| Formula | Symmetry | Case | Theory | Remark | Result | expt. |
|---|---|---|---|---|---|---|
| ZrGeO4 | I-4m2, tetragonal | +3% isotropic strain within the (110) plane | rigid-ion Morse (force field) | doubtful: it relaxed to a cell whose proportions differ from the given one's by over 8% | elastic strain energy 19.01 meV atom⁻¹; average of the two in-plane principal stresses (tension taken as positive) 8.110 GPa | - |
| K3Cl2I | P-6m2, hexagonal | - | DFT-PBEsol | doubtful: it includes the strain energy of another functional's geometry | ΔHf -1.82 eV per atom | - |
| CdInGaO4 | Imma | - | MACE-MPA-0 (machine-learned potential) | - | ΔHf -1.68 eV per atom | - |
| ordered Sn0.5Ge0.5O2 | I4_1md, tetragonal | +3% isotropic strain within the (001) plane | revPBE+D3 | doubtful: the gap is so narrow that the bands may be inverted | electron band mass 0.15 m_e | - |
| c-HfO2 | - | - | DFT-PBE | - | K0 252 GPa | HfO2 (PbCl2 type, Pnma): bulk modulus = 340 GPa |
| TiTaMo2 | P4/mmm, tetragonal | with the lattice vectors of TiTaRu2 | PET-OMat-S (machine-learned potential) | without LO-TO splitting | highest optical phonon frequency at Γ 306 cm-1 | - |
| Mg2SnGeO6 | R3 | - | DFT (LDA) | - | directionally averaged hole effective mass (harmonic mean) 1.820 m_e | - |
| RhPd | R-3m, rhombohedral | +1.5% isotropic strain within the (0001) plane | DFT-PBEsol | - | DOS near EF (about ±0.2 eV) 1.696 states/eV per atom; average electron speed at the Fermi level 3.295 10⁵ m/s; elastic strain energy 8.328 meV atom⁻¹; average of the two in-plane principal stresses (tension taken as positive) 6.449 GPa | - |
| NiNb2S5 | Cmcm, orthorhombic | -2.25% isotropic strain within the (010) plane | PBE+D3(BJ) | - | lattice constant a 3.275 Å; lattice constant b 12.08 Å; c lattice constant 14.69 Å; crystal density 4.627 g/cm³; mean nearest-neighbor separation 2.325 Å; shortest Nb nearest-neighbour distance 2.435 Å | - |
| ordered Ti0.5Zr0.5WSi2 | Pmm2, orthorhombic | with the lattice vectors of TiW2TaSi4 | rVV10 | - | DOS near EF (about ±0.2 eV) 0.498 states/eV per atom | - |
| Ti8C5 | R-3m, rhombohedral | +0.75% axial strain in the [0001] direction | RPBE | - | computed energy band gap 0.00 eV | - |
| PNbS5 | Pm | - | PET-MAD-S 1.6 (machine-learned potential) | doubtful: it relaxed to a cell whose proportions differ from the given one's by over 8% | cell volume per atom 27.4 Å^3/atom | - |
| low quartz (SiO2) | - | - | DFT-PBE | - | computed smallest valence-to-conduction band gap at the same k-point 6.132 eV | SiO2 (P42/mnm): optical gap = 8.75 eV (single crystal, 290 K, optical absorption threshold) |
| ordered Sn0.5Ge0.5S2 | - | sheet, -1% in-plane uniaxial strain perpendicular to the shortest lattice vector | DFT-PBE | - | EA 5.59 eV | - |
| TaWReAsP2 | Cm, monoclinic | - | MACE-MPA-0 (machine-learned potential) | - | cell volume per atom 14.9 Å^3/atom | - |
| GeSiO4 | Cmmm | -2% uniaxial strain along [100] | GW (G0W0 from PBE) | - | computed smallest valence-to-conduction band gap at the same k-point 5.187 eV | - |
| ordered In0.2Sc0.8N | R-3m, rhombohedral | - | PET-OMat-S (machine-learned potential) | - | lowest zone-center optical phonon frequency (negative if imaginary) 94.47 cm-1 | - |
| cubic ZnS | - | -2.4% axial strain in the [110] direction | DFT-PBE | - | crystal density 4.039 g/cm³; mean nearest-neighbor separation 2.348 Å; shortest Zn nearest-neighbour distance 2.348 Å; maximum distance from Zn to its first-shell neighbors 2.358 Å; mean transverse normal strain 0.668 % | unstrained ZnS (β, F-43m): density = 4.09 g/cm³ (300 K) |
| Sr2PbTiO6 | P4/mmm, tetragonal | - | SevenNet-0 (machine-learned potential) | - | Voigt–Reuss–Hill shear modulus 72.81 GPa; E_VRH 184.2 GPa; relative energy E_rel (reference: P4mm structure) 36.02 meV atom⁻¹ | - |
| ordered Sn0.5Ge0.5Se0.5Te0.5 | Pmn2_1, orthorhombic | +3% isotropic strain within the (010) plane | PBE0 | - | computed smallest valence-to-conduction band gap at the same k-point 1.556 eV | - |
| GaAlO3 | R3c, rhombohedral | - | PET-OMAD-S+D3(BJ) (machine-learned potential) | - | cell volume per atom 9.0 Å^3/atom | - |
| Ti12Pb2TlSn | P-6m2, hexagonal | - | MACE-MPA-0 (machine-learned potential) | - | lowest zone-center optical phonon frequency (negative if imaginary) 59.33 cm-1 | - |
| ordered Mo0.75W0.25Se2 | - | sheet | DFT-PBE | - | EA 5.06 eV | - |
| LiVF4 | I4_1/a, tetragonal | FM | revPBE | - | largest local magnetic moment (spin contribution) 1.836 Bohr magnetons | - |
| CdZnC4N4S4 | I-4 | +2.4% biaxial strain in the (001) plane, other dimensions held | DFT-PBEsol | - | elastic strain energy 1.158 meV atom⁻¹; average of the two in-plane principal stresses (tension taken as positive) 0.496 GPa | - |
| SnS2 | I-42d, tetragonal | - | GW (G0W0 from PBE) | - | computed energy band gap 2.61 eV | SnS2 (CdI2 type, berndtite, P-3m1): band gap = 2.2 eV |
| Ag5Ti2F13 | C2/m, monoclinic | - | DFT-PBEsol | doubtful | electron band mass 0.92 m_e | - |
| MgLa12Fe6 | Immm | - | DFT-PBE | - | ΔHf 0.05 eV per atom | - |
| NiBNP | P-6m2, hexagonal | - | rev-vdW-DF2 | - | DOS near EF (about ±0.2 eV) 0.531 states/eV per atom | - |
| Ba2AsSbS6 | Fm-3m, cubic | - | DFT (LDA) | - | ΔHf -1.00 eV per atom | - |
| CoNi3SiGe3 | Pm, monoclinic | - | AM05 | - | cell volume per atom 12.7 Å^3/atom | - |
| NbNCl | Pmn2_1, orthorhombic | - | DFT-r2SCAN | - | crystal density 3.880 g/cm³; mean nearest-neighbor separation 2.074 Å; lattice constant a 3.119 Å; lattice constant b 7.658 Å; c lattice constant 5.102 Å; mean Cl-site bond distance (CN = 2) 2.501 Å | - |